We ran GGA-PBEsol on a neutral Ge-on-Si antisite (next to 2 C) in Si2CGe (space group P-4m2) (32-atom cell) and found that its electronic density of states near the Fermi level (within about 0.4 eV) is 0.142 states/eV per atom.
We ran r²SCAN on a neutral vacancy on the N sublattice (5-fold site) in NaSi2N3 (space group Cm) (supercell size: 36 atoms, reference: pure elements) (remark: doubtful) and found that its defect formation enthalpy ΔHf is 5.3 eV.
We ran GGA-PBEsol on the (11-20) surface of wurtzite mercuric telluride (film thickness 9.2 Å) and found that its surface formation energy is 0.1 J m⁻².
When gold (space group Fm-3m) is calculated with GGA-PBE, the electronic density of states near the Fermi level (within about 0.4 eV) is 0.312 states/eV per atom, the G_VRH is 18.75 GPa, the VRH-averaged elastic modulus E is 53.87 GPa, the elastic tensor component C11 is 155.9 GPa, the elastic tensor component C12 is 133.7 GPa and the elastic tensor component C44 is 26.69 GPa. Experimentally, it has a shear modulus of 27 GPa (fcc), a Young's modulus of 78 GPa (isotropic), a C11 of 192.5 GPa (single crystal, 300 K), a C12 of 157 GPa (fcc, single crystal, 298 K) and a C44 of 42 GPa (fcc).
When a nanosheet of WMoS2Se2 (space group Pm) (1-layer) is calculated with PBE+D3(BJ), the heat of formation is -0.7 eV atom⁻¹.
We ran PBE+D3(BJ) on a sheet of 2H-SnS2 (space group P-3m1) (1 layer) and found that its heat of formation is -0.5 eV atom⁻¹.
We ran r²SCAN on As substituting for S in tetragonal ZrOS (space group P4/nmm) (1 in 8) and found that its substitution energy E_sub is 2.9 eV.
When Ag substituting for Ru in B2 AlRu (space group Pm-3m) (1 in 16) is calculated with optB88-vdW (remark: doubtful), the electronic density of states near the Fermi level (within about 0.4 eV) is 0.640 states/eV per atom.
When the (111) surface of fcc palladium (film thickness 6.7 Å) is calculated with PW91, the electronic density of states near the Fermi level (within about 0.2 eV) is 2.258 states/eV per atom.
We ran PET-MAD-S 1.6 (machine-learned potential) on a neutral vacancy on the Al sublattice (site 1 of 4) in Ta3Al5 (space group Pmmm) (32-atom supercell, Ta-rich conditions) and found that its defect formation enthalpy ΔHf is 1.9 eV.
We ran LDA on a neutral Al self-interstitial in ordered AlAs0.5P0.5 (space group P3m1) (supercell size: 48 atoms, reference: pure elements) (remark: doubtful) and found that its defect formation enthalpy ΔHf is 3.1 eV.
We ran GGA-PBEsol on a nanosheet of Ge2PBr (with +2% equibiaxial strain applied in the sheet plane) and found that its ionization energy is 5.5 eV.